DFT results

1. Hg2GeTe4 in I-4: HSE06 with spin-orbit coupling single-axis share of the spin texture at the conduction band minimum in HSE06 50 %, CBM spin splitting (HSE06) 0.000 meV, E$_{g}$ (HSE06+SOC) 0.54 eV, VBM spin splitting (HSE06) 5 meV, HSE06 valence-band split-off gap Δ$_{so}$ 0.891 eV, Rashba parameter at the conduction band minimum (HSE06) 0.21 eV Å [measured: band gap = 0.4 eV (polycrystal, Goldsmid-Sharp estimate from the measured Seebeck maximum)]
2. ThIrIn$_{5}$ in P4/mmm: linear response in PBEsol λ$_{e}$-ph 0.38